[r2SCAN+rVV10] EuCu2Te2 (P-3m1) (remark: the magnetic order is undecided): largest atomic moment = 6.89 μB, magnetisation = 0.67 T, lead of parallel spins over the best other order = 1 meV per magnetic atom
[r2SCAN meta-GGA] BaFeO3 (R3m, #160): largest atomic moment = 3.61 μB, magnetisation = 0.27 T, lead of parallel spins over the best other order = -116 meV per magnetic atom; vs experiment: BaFeO3 (cubic perovskite, Pm-3m): saturation moment per atom = 0.7 μB (powder, in a saturating field, magnetisation)
[r2SCAN+rVV10] manganese dibromide (P-3m1, #164): largest atomic moment = 4.49 μB, magnetisation = 0.00 T, lead of parallel spins over the best other order = -4 meV per magnetic atom; vs experiment: ordered moment = 5 μB (CdI2 type, for Mn)
[r2SCAN meta-GGA] Hf2OsIr2Pt3 (C2/m, #12): largest atomic moment = 0.15 μB, magnetisation = 0.02 T, size of the spin polarisation at Fermi level = 0.0 %, lead of parallel spins over the best other order = 2 meV per magnetic atom